Simulation summary

r2SCAN run on Li2TiO3 (P3112) finished: volume = 8.5 Å³ per atom [expt.: Li2TiO3 (C2/c): volume = 8.86 Å³/atom (diffraction)]
r2SCAN run on CaFe5As3 (P21/m) finished: largest atomic moment = 3.06 μB, magnetisation = 0.75 T, size of the spin polarisation at Fermi level = 2 %, lead of parallel spins over the best other order = -35 meV per magnetic atom
r²SCAN+rVV10 run on BaAg2Hg2O4 (P4/nbm) finished: formation energy = -0.98 eV per atom
PBEsol run on BaCu2ThTe4 (C2/m) finished: net magnetic moment = 0.00 μB per atom
PBE run on CrTa3O6 (P6322) finished: largest atomic moment = 2.44 μB, magnetisation = 0.00 T, lead of parallel spins over the best other order = -4 meV per magnetic atom
r²SCAN+rVV10 run on Hf3TiBi5 (P63/mcm) finished: largest atomic moment = 0.73 μB, magnetisation = 0.00 T, size of the spin polarisation at Fermi level = 0.0 %, lead of parallel spins over the best other order = -13 meV per magnetic atom
r2SCAN run on SrOsO4 (Pc) finished: largest altermagnetic splitting = 0.17 eV, mean altermagnetic splitting = 0.034 eV, lead of the best altermagnetic order over the best other = 2.1 meV per magnetic atom
r²SCAN+rVV10 run on Bi2MnSe4 (C2/m) finished: formation energy = -0.58 eV per atom
r²SCAN+rVV10 run on Tl2HgSnSe4 (C222) finished: formation energy = -0.41 eV per atom
r²SCAN+rVV10 with independent particles and r²SCAN+rVV10's gap, where absorption reaches 1 per μm run on matlockite-type BiOI, gap: own, wavelength: 450, thickness: 500 (remark: by direct transitions alone, 0.53 eV above the indirect gap) finished: photon energy at which absorption reaches 1 per μm = 2.43 eV
r2SCAN run on Sr2PbCu2O5 (Cm) finished: formation energy = -1.75 eV per atom
r²SCAN+rVV10 run on V2O5 (C2/m) finished: formation energy = -2.46 eV per atom [expt.: V2O5 (Pmmn): formation enthalpy = -2.31 eV/atom (298 K)]
r²SCAN+rVV10 run on InGa2Al2As5 (C2) finished: formation energy = -0.48 eV per atom
PBEsol run on RbAu3Se2 (P-3m1) finished: density = 8.25 g/cm³
r2SCAN run on BaTa2O6 (Fm-3m) finished: net magnetic moment = 0.00 μB per atom
r²SCAN+rVV10 run on CaBiO2Br (P21/m) finished: formation energy = -2.16 eV per atom